First-principles data

ordered HgSe0.5S0.5 [#115]; LDA; volume: 26.3 Å³ per atom
Sc2MnCo3 [#164]; PET-OMat-S (machine-learned potential); volume: 14.0 Å³ per atom
Sc3CoCu2 [#123]; PET-OMat-S (machine-learned potential); volume: 16.5 Å³ per atom
SiO2 [Imma]; PBEsol; volume: 11.3 Å³ per atom; vs experimental value: SiO2 (P3221): volume 12.56 Å³/atom (diffraction)
KBa2BiO5 [Immm]; r2SCAN; volume: 18.8 Å³ per atom
Y4TiP5 [#87]; OFR2; volume: 20.8 Å³ per atom
antipolar orthorhombic ZrO2, +1.6% biaxial strain in the (001) plane; PET-OMAD-S (machine-learned potential); volume: 11.4 Å³ per atom; vs experimental value: unstrained ZrO2 (P21/c): volume 11.73 Å³/atom (298 K, diffraction)
ordered MnAl1.5Ga1.5 [#10]; PBEsol; volume: 13.7 Å³ per atom
Ti2Mn2Pt2AlGe [#115]; HSE06; volume: 13.7 Å³ per atom
Sc4InSeS2 [P2/m]; HSE12s; volume: 19.9 Å³ per atom
InCuTiCl6 [P312]; r2SCAN; volume: 26.3 Å³ per atom
Ca2In [#63], at 4.5 GPa; PBEsol (remark: doubtful: the cell's symmetry or starting geometry may have kept it from a lower structure); volume: 27.7 Å³ per atom; vs experimental value: Ca2In (Pnma) at ambient pressure: volume 32.53 Å³/atom (diffraction)
CoPt6Fe5 [Cmmm], at 5 GPa; SevenNet-0 (machine-learned potential); volume: 13.4 Å³ per atom
NiPt6In [#123], +1% biaxial strain in the (100) plane; MACE-MPA-0 (machine-learned potential); volume: 15.7 Å³ per atom
NbMoSi3C5 [#160]; PBEsol; volume: 11.5 Å³ per atom
Cd7Cu [#69]; HSE12s (remark: doubtful: it relaxed to a cell whose proportions differ from the given one's by over 8%); volume: 21.3 Å³ per atom
Ti5MoCo4 [#123], +2.25% biaxial strain in the (001) plane; SevenNet-0 (machine-learned potential); volume: 13.9 Å³ per atom
UN2O4Br4 [P-1]; r2SCAN+D3(BJ); volume: 22.7 Å³ per atom
Na2AlNiO4 [#10], at 6 GPa; PBEsol (remark: not the ground state); volume: 9.2 Å³ per atom
MnIr2Al3 [P4/mmm], -3.6% biaxial strain in the (110) plane; MACE-MPA-0 (machine-learned potential); volume: 12.6 Å³ per atom
LaTlSeTe [P-6m2]; r2SCAN; volume: 35.3 Å³ per atom
GaSb3P3As [#6]; PET-OMat-S (machine-learned potential); volume: 23.6 Å³ per atom
C13H17I2N5O2Pt [P-1]; rVV10; volume: 12.0 Å³ per atom
ordered Sn0.5Si3.5C [#8], +0.8% biaxial strain in the (001) plane; r2SCAN; volume: 17.2 Å³ per atom